Simulation summary

Calculations on Cr2Pt8P (P4/mmm) with r²SCAN yield a compression modulus of 234 GPa.
With r²SCAN, we obtain for Sr6ZnAl (I4/mmm) a compression modulus of 18 GPa.
With r²SCAN, we obtain for Ti4In2C (I41/amd) a compression modulus of 129 GPa.
With r2SCAN+rVV10, we obtain for CaAl2Se4 (I422) a compression modulus of 40 GPa.
Calculations on LiAg(BF4)2 (P-3m1) with r²SCAN yield a compression modulus of 40 GPa.
Calculations on Ba3Au2In4 (C2/m) with r²SCAN yield a compression modulus of 37 GPa.
Calculations on Pb2ZnFeO6 (R3) with r2SCAN+U yield a compression modulus of 131 GPa.
With r2SCAN+rVV10, we obtain for DyPo (Fm-3m) a compression modulus of 63 GPa.
Calculations on SrLaPt (Pmmn) with r2SCAN+rVV10 yield a compression modulus of 26 GPa.
Calculations on Y3Fe7B2 (R-3m) with r²SCAN yield a compression modulus of 118 GPa.
With r²SCAN, we obtain for Sr2CuAu6Al (C2/m) a compression modulus of 74 GPa.
Calculations on TiSe2 (Fd-3m) with r²SCAN yield a compression modulus of 46 GPa.
Calculations on C6H6CdINO3 (P-1) with r2SCAN+rVV10 yield a compression modulus of 17 GPa.
With r2SCAN+U, we obtain for NaMnCrF6 (P321) a compression modulus of 59 GPa.
With r²SCAN, we obtain for Sc6FeGe2 (P-62m) a compression modulus of 80 GPa.
Calculations on Ba3BiSn2O9 (P-3m1) with r²SCAN yield a compression modulus of 143 GPa.
With r²SCAN, we obtain for Co6CuP4 (P-6m2) a compression modulus of 227 GPa.
With r2SCAN+rVV10, we obtain for K5AgO2Te (P4/mmm) a compression modulus of 26 GPa.
Calculations on CaPbF6 (Fm-3m) with r²SCAN yield a compression modulus of 57 GPa.
With r2SCAN+rVV10, we obtain for Bi4Se2S (R-3m) a compression modulus of 38 GPa.
Calculations on Mo2TeSe2S (P3m1) with r2SCAN+rVV10 yield a compression modulus of 50 GPa.
Calculations on C11H12CoN2O4 (P-1) with r2SCAN+rVV10 yield a compression modulus of 18 GPa.
Calculations on CrB (Pnma) with r²SCAN yield a compression modulus of 201 GPa. In the lab, CrB (Cmcm) shows a bulk modulus of 269 GPa (powder, X-ray diffraction under hydrostatic compression).
With r²SCAN, we obtain for Mn2RhSe4 (C2/m) a compression modulus of 75 GPa.
Calculations on Ni5SiTe2 (I4/mmm) with r2SCAN+rVV10 yield a compression modulus of 53 GPa.
Calculations on ScZr3Al8 (R3m) with r²SCAN yield a compression modulus of 115 GPa.
Calculations on delafossite AgCrO2 with r2SCAN+U yield a compression modulus of 162 GPa.
With r²SCAN, we obtain for Zr3Ni2IrZn3 (P-62m) a compression modulus of 150 GPa.
With r²SCAN, we obtain for MgNbPd4 (C2/m) a compression modulus of 161 GPa.
Calculations on La2Ni3AlSi4 (P-4m2) with r²SCAN yield a compression modulus of 123 GPa.
Calculations on La12Si5Bi (Immm) with r²SCAN yield a compression modulus of 46 GPa.
With r²SCAN, we obtain for Rh2Ge (Pnma) a compression modulus of 222 GPa.